{"compound": "BiSbSeTe2", "system": "sheet, +1.5% uniaxial strain along a shortest lattice vector", "method": "PET-OMat-S (machine-learned potential)", "E_strained − E_unstrained [meV atom⁻¹]": 1.142, "2D uniaxial stress σ (positive in tension) [N/m]": 0.735}
{"compound": "SiTe2", "space_group": "P-3m1, trigonal", "method": "PBE+D3(BJ)", "D_calc [g/cc]": 5.947, "average nearest-neighbor distance [Å]": 2.711, "lattice parameter along the a axis [Å]": 3.744, "c lattice constant [Å]": 6.514, "mean bond length between the Si site and its 6 nearest neighbours [Å]": 2.711, "observed": "SiTe2 (phase not stated): density 4.39 g/cm³"}
{"compound": "Cu5NiSn2", "space_group": "Amm2, orthorhombic", "method": "GGA-PBEsol", "average volume per atom [Å3/atom]": 13.6}
{"compound": "NaLiAg2In4S8", "space_group": "C2, monoclinic", "system": "+3% (001) biaxial strain", "method": "HSE06@PBE", "calculated E_g (direct) [eV]": 2.072}
{"compound": "W3PtS2Se6", "space_group": "P3m1, trigonal", "system": "strained +6.75% in shear between [1-100] and [0001]", "method": "optB88-vdW", "electronic density of states near the Fermi level (within about 0.4 eV) [states/eV per atom]": 0.233}
{"compound": "marcasite-type RuAs2", "system": "-0.75% [010] uniaxial strain", "method": "GGA-PBEsol", "remark": "doubtful", "orientationally averaged effective hole mass (harmonic average) [m_0]": 0.193}
{"compound": "ZrPtAs2Br2", "space_group": "Pm, monoclinic", "method": "LDA", "remark": "doubtful: it includes the strain energy of another functional's geometry", "E_f [eV atom⁻¹]": -0.74}
{"compound": "VAlO3", "space_group": "R-3, rhombohedral", "system": "-1.5% (0001) biaxial strain", "method": "GGA-PBEsol", "average volume per atom [Å3/atom]": 9.1}
{"compound": "In2AsP", "space_group": "P-4m2, tetragonal", "system": "-2.4% (001) biaxial strain", "method": "PET-OMAD-S (machine-learned potential)", "lowest q = 0 optical phonon frequency ν_opt (minus sign if imaginary) [cm^-1]": 55.34}
{"compound": "Sn2Ga2S5", "space_group": "P-3m1, trigonal", "system": "using the Ge2Ga2S5 cell parameters", "method": "rev-vdW-DF2", "electronic density of states near the Fermi level (within about 0.2 eV) [states/eV per atom]": 0.173}
{"compound": "NiBr2", "system": "2D sheet", "method": "GGA-PBE", "max. atomic spin moment m_s [Bohr magnetons]": 1.415}
{"compound": "NbW3S2Se6", "space_group": "P3m1", "system": "+1.2% biaxial strain in the (0001) plane", "method": "GFN1-xTB (tight binding)", "electronic density of states near the Fermi level (within about 0.4 eV) [states/eV per atom]": 0.343, "E_strained − E_unstrained [meV atom⁻¹]": 2.929, "mean in-plane stress σ_∥ (positive = tensile) [GPa]": 2.116}
{"compound": "GeC", "space_group": "Cm, monoclinic", "system": "-1.2% [010] uniaxial strain", "method": "GGA-PBEsol", "lattice parameter along the a axis [Å]": 10.13, "lattice constant b [Å]": 2.901, "c lattice constant [Å]": 6.906, "D_calc [g/cc]": 5.766, "average nearest-neighbor distance [Å]": 1.847, "shortest bond length from Ge to its first coordination sphere [Å]": 1.928}
{"compound": "TiMo", "space_group": "C2/m, monoclinic", "method": "GGA-PBEsol", "average volume per atom [Å3/atom]": 15.7}
{"compound": "CdPt3", "space_group": "Pm-3m, cubic", "system": "using the MnPt3 cell parameters", "method": "MACE-MPA-0 (machine-learned potential)", "polycrystalline longitudinal elastic wave velocity v_l [km/s]": 4.490, "v_t (polycrystal) [km/s]": 2.116, "elastic Debye temperature θ_D [K]": 286.4}
{"compound": "RbScTa2O6", "space_group": "I-42m, tetragonal", "method": "r²SCAN", "electronic density of states near the Fermi level (within about 0.2 eV) [states/eV per atom]": 0.614}
{"compound": "SnGe", "space_group": "F-43m", "method": "r²SCAN", "G_VRH [GPa]": 36.75, "Young's modulus E in the Hill approximation [GPa]": 90.20, "C11 [GPa]": 89.52, "C12 [GPa]": 37.89, "C44 [GPa]": 46.56, "ν_VRH": 0.227}
{"compound": "C15 ScNi2", "system": "+0.5% (001) biaxial strain", "method": "GGA-PBE", "electronic density of states near the Fermi level (within about 0.2 eV) [states/eV per atom]": 0.782, "E_strained − E_unstrained [meV atom⁻¹]": 0.406, "mean in-plane stress σ_∥ (positive = tensile) [GPa]": 0.934}
{"compound": "SnGeSi4", "space_group": "P3m1, trigonal", "method": "PET-MAD-S 1.6 (machine-learned potential)", "lowest q = 0 optical phonon frequency ν_opt (minus sign if imaginary) [cm^-1]": 59.73}
{"compound": "SrMgF4", "space_group": "Cmc21, orthorhombic", "system": "+2% (001) biaxial strain, out-of-plane dimension fixed", "method": "GGA-PBE", "E_strained − E_unstrained [meV atom⁻¹]": 3.884, "mean in-plane stress σ_∥ (positive = tensile) [GPa]": 2.716}
{"compound": "half-Heusler MnPtSn", "space_group": "F-43m, cubic", "system": "at 6 GPa", "method": "GGA-PBE", "electronic density of states near the Fermi level (within about 0.2 eV) [states/eV per atom]": 0.607, "average Fermi velocity [10⁵ m/s]": 5.120, "degree of spin polarisation around E_F [%]": -20.09, "max. atomic spin moment m_s [Bohr magnetons]": 3.592, "observed": "MnPtSn (cubic half-Heusler, F-43m) at ambient pressure: ordered moment 3.52 μB (for Mn, 2 K, powder neutron diffraction)"}
{"compound": "MgCd2ZnO4", "space_group": "Amm2", "system": "-3.6% biaxial strain in the (001) plane", "method": "GGA-PBEsol", "lattice parameter along the a axis [Å]": 3.249, "lattice constant b [Å]": 6.480, "c lattice constant [Å]": 10.30, "D_calc [g/cc]": 5.795, "average nearest-neighbor distance [Å]": 2.020, "shortest bond length from O to its first coordination sphere [Å]": 1.965}
{"compound": "Mo", "space_group": "Im-3m", "method": "r²SCAN", "average volume per atom [Å3/atom]": 15.7, "observed": "volume 15.57 Å³/atom (diffraction)"}
{"compound": "zinc-blende CdS", "system": "-3% [001] uniaxial strain", "method": "r²SCAN", "calculated E_gap [eV]": 1.46, "observed": "unstrained CdS (zincblende, F-43m): band gap 2.4 eV (300 K, direct)"}
{"compound": "cubic Li3Bi", "method": "r2SCAN+D3(BJ)", "average volume per atom [Å3/atom]": 18.2}
{"compound": "In2GaAs2Sb", "space_group": "P-3m1, trigonal", "system": "-0.8% (0001) biaxial strain", "method": "GGA-PBE", "lattice parameter along the a axis [Å]": 3.965, "c lattice constant [Å]": 10.52, "D_calc [g/cc]": 6.618, "average nearest-neighbor distance [Å]": 2.827, "shortest bond length from Ga to its first coordination sphere [Å]": 2.733, "d_max from Ga to its first coordination shell [Å]": 2.733}
{"compound": "In3AlP4", "space_group": "R3m, rhombohedral", "system": "+1% (0001) biaxial strain", "method": "GGA-PBEsol", "remark": "without LO-TO splitting", "top zone-centre optical mode [cm^-1]": 426}
{"compound": "FeAg", "space_group": "Cmmm, orthorhombic", "method": "GGA-PBEsol", "electronic density of states near the Fermi level (within about 0.2 eV) [states/eV per atom]": 0.845, "average Fermi velocity [10⁵ m/s]": 3.785, "max. atomic spin moment m_s [Bohr magnetons]": 2.760}
{"compound": "TaSiC2", "space_group": "R3m, rhombohedral", "system": "using the TiSiC2 cell parameters", "method": "GGA-PBEsol", "average nearest-neighbor distance [Å]": 1.924, "mean bond length between the Ta site and its 4 nearest neighbours [Å]": 2.038}
{"compound": "LaScO3", "space_group": "P3m1", "method": "GGA-PBE", "remark": "doubtful: the cell is unstable against strain in DFT", "C11 [GPa]": 181.8, "C12 [GPa]": 135.2, "C13 [GPa]": 63.71, "C33 [GPa]": 110.5, "C44 [GPa]": 54.20}
{"compound": "CaCd2P2", "space_group": "P-3m1", "system": "at 6 GPa", "method": "LDA", "calculated E_gap [eV]": 1.03, "observed": "CaCd2P2 (P-3m1) at ambient pressure: band gap 1.58 eV (powder, photoluminescence)"}
{"compound": "ZrTiN2", "space_group": "R-3m, rhombohedral", "method": "PET-MAD-S 1.6 (machine-learned potential)", "average volume per atom [Å3/atom]": 10.8}